Simulation summary

Q: What does GGA-PBE give for monoclinic NiAl$_2$(010) surface (space group P2$_1$/m) (4.2 Å thick film)?
A: The density of states within about 0.2 eV of the Fermi level is 0.545 states/eV per atom.

Q: What does DFT-LDA give for ferroelectric lithium metatantalate(11$\bar{2}$0) surface (space group R3c) (7.8 Å thick film)?
A: The ionization energy is 7.18 eV.

Task: estimate the DFT-LDA result for a fluorine-for-oxygen substitution (next to 1 Sc and 2 Ta) in tetragonal ScTaO$_4$ (scandium orthotantalate) (space group I$\bar{4}$m2) (x_F = 25%).
Answer: calculated gap between filled and empty levels 0.000 eV

Q: What does DFT-LDA give for a free-standing 2D crystal of Janus PtSSe (1-layer-thick film) (remark: doubtful: it includes the strain energy of another functional's geometry)?
A: The energy of formation is -0.37 eV/atom.

Task: estimate the r2SCAN+D4 result for the (110) face of cubic CdO (cadmium monoxide) (space group F$\bar{4}$3m) (14.6 Å thick film).
Answer: ionization energy 5.87 eV

Q: What does LAK give for a neutral vacant aluminum site (site 4 of 4) in monoclinic WPt$_6$Al$_6$ (space group Cm) (26-atom supercell)?
A: The density of states within about 0.4 eV of the Fermi level is 0.364 states/eV per atom.

Task: estimate the GGA-PBE result for the (11-20) surface of LiNiOS (space group P3m1) (6.0 Å film).
Answer: density of states within about 0.2 eV of the Fermi level 0.540 states/eV per atom

Task: estimate the GGA-PBEsol result for tetragonal ordered PbS$_{0.25}$Se$_{0.75}$(110) surface (space group P4/mmm) (6.0 Å thick film).
Answer: ionization energy 4.38 eV

Q: What does PET-OMat-S (machine-learned potential) give for cubic BaMg$_2$Tl(110) surface (space group Fm$\bar{3}$m) (8.1 Å thick film)?
A: The surface energy is 0.36 J/m2.

Task: estimate the r2SCAN+rVV10 result for a neutral vacant hydrogen site in monoclinic H$_2$CoO$_2$ (space group C2/m) (30-atom supercell) (remark: doubtful: the moment doesn't fit the electron count, so bands are partly filled on this k-mesh).
Answer: calculated widest gap near the Fermi level 0.596 eV and calculated gap between filled and empty levels 0.000 eV

As measured, BaTiO3 (P4mm) has c = 4.036 Å (tetragonal, 293 K).
Q: What does GGA-PBEsol give for tetragonal barium metatitanate (space group P4mm) (remark: doubtful)?
A: The lattice constant c is 4.070 Å.

Task: estimate the GGA-PBE result for the (100) surface of Mg2SnSiN4 (space group I-4) (4.7 Å film).
Answer: ionization energy 4.38 eV

Q: What does PET-MAD-S 1.6 (machine-learned potential) give for monoclinic ordered HfGe$_{1.5}$Si$_{0.5}$N$_4$ (space group Pm)?
A: The bulk modulus is 149 GPa.

Q: What does HSE06 hybrid DFT give for the (010) surface of Al5PAs3Sb (space group Imm2) (8.2 Å film)?
A: The ionization energy is 5.44 eV.

Task: estimate the GGA-PBE result for C49 hafnium disilicide.
Answer: density of states within about 0.2 eV of the Fermi level 0.220 states/eV per atom

Task: estimate the GGA-PBEsol result for a neutral vacant indium site in hexagonal Ag$_4$In (space group P$\bar{6}$m2) (40-atom supercell) (remark: doubtful).
Answer: density of states within about 0.4 eV of the Fermi level 0.252 states/eV per atom

Q: What does rev-vdW-DF2 give for monoclinic ScAl$_5$N$_6$(010) surface (space group C2/m) (4.4 Å thick film) (remark: doubtful: it includes the strain energy of another functional's geometry)?
A: The surface energy is 3.87 J/m2.

Q: What does revPBE give for tetragonal ordered PbS$_{0.5}$Se$_{0.5}$(110) surface (space group P4/mmm) (9.2 Å thick film) (remark: doubtful: it includes the strain energy of another functional's geometry)?
A: The surface energy is 0.20 J/m2.

Task: estimate the r2SCAN+D3(BJ) result for hexagonal H$_4$NF(10$\bar{1}$0) surface (space group P6$_3$mc) (3.8 Å thick film).
Answer: surface energy 0.21 J/m2

Q: What does GGA-PBE give for a neutral vacant carbon site in tetragonal NbC (columbium carbide) (space group I4/mmm) (32-atom supercell at +1.6% equibiaxial strain parallel to (001), Nb-rich growth conditions)?
A: The defect formation energy is -1.06 eV.

Q: What does HSEsol give for the (101) surface of Bi2O2Se (space group I4/mmm) (7.5 Å film)?
A: The electron affinity is 2.92 eV.

Q: What does HSE06 hybrid DFT give for trigonal InGaAlAs$_3$ (space group P3m1)?
A: The calculated smallest direct gap is 0.754 eV.

Q: What does DFT-LDA give for an indium-for-aluminum substitution in rhombohedral ordered Ga$_{0.5}$Al$_{0.5}$P$_{0.5}$As$_{0.5}$ (space group R3m) (1/7 substitution) (remark: doubtful: it includes the strain energy of another functional's geometry)?
A: The substitution energy is 0.77 eV.

In experiments on HfS2 (P-3m1), the band gap is 2.0 eV (1T layered).
Task: estimate the MS2 result for 1T-HfS2 (space group P-3m1).
Answer: calculated band gap 1.03 eV